Computed values

| Crystal | Space group | System | lab value | Functional | Remark | Result |
|---|---|---|---|---|---|---|
| MoTaS4 | P-6m2 | - | - | HSE06 | - | electronic DOS in a window of about ±0.4 eV centered on the Fermi energy 0.268 states/eV per atom |
| Ga4Al4P7As | R3m | Si substituting for Al (site 4 of 4), 1 in 12 | - | HSE06 | doubtful | net magnetic moment of the simulation cell (spin only) 0.500 μ_B; highest spin moment of any atom 0.029 μ_B |
| Pb2Sn2SeTe3(010) surface | C2/m | 6.7 Å thick | - | PBEsol | - | specific surface energy 0.5 J m-2 |
| Rh8Cu | I4/mmm | - | - | PBEsol | - | bulk modulus 276 GPa |
| Cd3Se2Te | Cc | - | - | r2SCAN | - | volume per atom 31 Å3/atom |
| orthorhombic palladium disulfide | - | sheet, 1 layer thick | bulk PdS2 (Pbca): band gap 0.7 eV | r2SCAN | - | calculated Eg 1.4 eV |
| SrHf2N3 | Immm | neutral Hf self-interstitial, 30-site supercell | - | rev-vdW-DF2 | - | electronic DOS in a window of about ±0.4 eV centered on the Fermi energy 0.274 states/eV per atom |
| Ag4TeO4S | P213 | - | - | SevenNet-l3i5 (machine-learned potential) | - | E_f -0.7 eV/atom |
| CsICl6 | R-3m | - | - | TASK | - | optical transition energy (median) 5.518 eV |
| CaCO3 | P-1 | (001) surface, 12.5 Å film | - | HSE06 | - | calculated Eg (direct) 6.263 eV |
| CsUCuSe3 | Cmcm | - | - | r2SCAN | - | electronic DOS in a window of about ±0.4 eV centered on the Fermi energy 0.232 states/eV per atom; spin polarization ratio near the Fermi energy 99.97 %; highest spin moment of any atom 2.110 μ_B |
| wurtzite indium(III) nitride(10-10) surface | - | 9.2 Å thick | - | PBEsol | - | E_vac − E_VBM 5.2 eV |
| KHO | P21/c | - | - | DSH | - | calculated widest band gap in the vicinity of the Fermi level 8.351 eV; calculated highest occupied to lowest unoccupied eigenvalue gap 8.351 eV |
| lithium hexafluorotitanate | P-31m | O on the F site, x_O = 5.56% | - | r2SCAN | - | net magnetic moment of the simulation cell (spin only) 1 μ_B; highest spin moment of any atom 0.791 μ_B |
| Zr4C2SiSn | P-6m2 | neutral Si-on-C antisite, 32-atom cell | - | r2SCAN | - | average outward relaxation of the first-neighbor shell around the defect 0.156 Å; maximum displacement of a host atom from its unrelaxed position 0.167 Å |
| In4GaP4As | Imm2 | (010) surface, 4.1 Å film | - | HSE06 | - | electron affinity (EA) 3.6 eV |